{"formula": "UAu₂Si₂", "sg": "No. 129", "xc": "mBEEF", "remark": "not the ground state", "magnetic moment [μB per atom]": 0.5}
{"formula": "BaYSe₂H", "sg": "No. 123", "case": "at the lattice parameters of BaYSe₂F", "xc": "PBEsol", "elastic constant C33 [GPa]": 83.49, "elastic constant C44 [GPa]": 17.58, "Poisson's ratio (Hill average)": 0.245, "longitudinal speed of sound in a polycrystal [km/s]": 4.178, "transverse speed of sound in a polycrystal [km/s]": 2.428, "elastic Debye temperature [K]": 269.5}
{"formula": "ZrRhAl", "sg": "No. 189", "xc": "PBEsol", "remark": "without LO-TO splitting", "highest zone-center phonon [cm⁻¹]": 337}
{"formula": "CsSn2Br5", "sg": "I4/mcm", "case": "+3% uniaxial strain along [110]", "xc": "TM", "theoretical smallest direct gap [eV]": 2.618, "experimental value": "unstrained CsSn2Br5 (I4/mcm): band gap 3.3 eV (powder, diffuse reflectance)"}
{"formula": "NaTiSe₄", "sg": "No. 14", "case": "+3% (010) biaxial strain, out-of-plane dimension fixed", "xc": "LDA", "energy relative to the unstrained cell [meV/atom]": 10.11, "mean in-plane stress, positive in tension [GPa]": 2.180}
{"formula": "C₁₈H₄Cl₄As₄S₄", "sg": "No. 2", "case": "ε = +3% along [001], all other strain components zero", "xc": "HSE12s+SOC", "theoretical band gap [eV]": 1.4}
{"formula": "K₂InH₅", "sg": "No. 123", "xc": "vdW-DF3-opt1", "bulk modulus [GPa]": 19}
{"formula": "Ca₂GaTe₄", "sg": "No. 11", "xc": "PET-OMAD-S (machine-learned potential)", "bulk modulus [GPa]": 32}
{"formula": "CoNi₄Fe₃", "sg": "No. 139", "xc": "rev-vdW-DF2", "remark": "doubtful: it includes the strain energy of another functional's geometry", "formation energy [eV per atom]": 0.0}
{"formula": "Hf₂S₃", "sg": "No. 12", "xc": "r2SCAN", "reflectance at 589 nm [%]": 45.59, "refractive index at 589 nm": 1.311, "extinction coefficient at 589 nm": 2.073, "refractive index at 193 nm": 2.348, "extinction coefficient at 193 nm": 1.631}
{"formula": "Kr", "sg": "No. 229", "xc": "LDA", "electron effective mass [electron masses]": 0.40, "experimental value": "Kr (solid, Fm-3m): electron mass 0.5 m_e (from Wannier series of methyl iodide impurity, impurity absorption spectra)"}
{"formula": "Ge₄SSe₃", "sg": "No. 6", "xc": "r2SCAN+rVV10", "electron effective mass [electron masses]": 0.27}